- MoPO5 (space group C2/c), under 2 GPa: GGA-PBEsol maximum atom-resolved spin moment 0.846 Bohr magnetons
- AgAuNiSn (space group P3m1), under 10 GPa: r²SCAN (remark: doubtful) average electron speed at the Fermi level 6.427 10⁵ m/s
- Nb4TiC3 (space group P63/mmc): GAM electronic density of states near the Fermi level (within about 0.4 eV) 0.685 states/eV per atom
- SrPd3Au2 (space group P6/mmm): HSE calculated Eg 0.00 eV
- C30H36Br2N2O4 (space group P-1), under 1 GPa: r2SCAN+D4 (remark: doubtful: the cell isn't fully relaxed) volume per atom 8.6 Å³/atom; vs expt.: C30H36Br2N2O4 (P-1) at ambient pressure: volume = 9.52 Å³/atom (153 K, diffraction)
- Y4CoRh5Sn4 (space group Pm), in the unit cell of Sc4CoRh5Sn4: r²SCAN calculated Eg 0.00 eV
- CuFeBr2I2 (space group P1), under biaxial strain of +2% in the (010) plane: HSE net magnetization 0.00 μB per atom
- U3RuRh2Sn3 (space group P-6), under biaxial strain of +1% in the (0001) plane: r²SCAN (remark: doubtful) electronic density of states near the Fermi level (within about 0.2 eV) 0.872 states/eV per atom, spin polarisation of the electronic states near the Fermi level 57.15 %, maximum atom-resolved spin moment 2.127 Bohr magnetons, strain energy Es 1.926 meV/atom, average in-plane stress (tensile positive) 1.573 GPa
- IrCoAl2 (space group P4/mmm), (001) in-plane biaxial strain of +3%, no out-of-plane cell relaxation: SCAN net magnetization 0.11 μB per atom
- Sb4O2S2TeSe (space group P-1), P-1 site ordering, fraction of unlike pairs = 100%: HSE06+D3 (remark: doubtful: the cells may differ in a second way, such as a distortion that only some of them made, so their differences needn't come from the stated change) energy relative to the Cm ordering 1.543 meV/atom
- gray As (space group R-3m), +2% uniaxial strain along [1-100]: rVV10 (remark: without LO-TO splitting) highest phonon wavenumber at q = 0 (without LO–TO splitting) 240 1/cm; vs expt.: unstrained As (R-3m): highest zone-centre phonon = 257 cm⁻¹ (A1g mode, crystalline arsenic, Raman)
- TaNbN2 (space group Pc): PET-MAD-S 1.6 (machine-learned potential) bulk modulus B 275 GPa
- Ta2W3Co4 (space group P-3m1): PBEsol+SOC electronic density of states near the Fermi level (within about 0.2 eV) 1.236 states/eV per atom, maximum atom-resolved spin moment 1.381 Bohr magnetons, magnitude of the largest atomic orbital magnetic moment 0.128 Bohr magnetons
- α-tungsten hexachloride, [1-100], [11-20] shear strain component = +6.75%: GLLB-SC (remark: doubtful) hole eff. mass (directional harmonic avg.) 3.677 mₑ
- ordered Ti1.5Hf1.5V (space group Immm): MACE-MPA-0 (machine-learned potential) volume per atom 18.1 Å³/atom
- Ga2Se3S2 (space group Cm): r2SCAN+D3(BJ) volume per atom 23.4 Å³/atom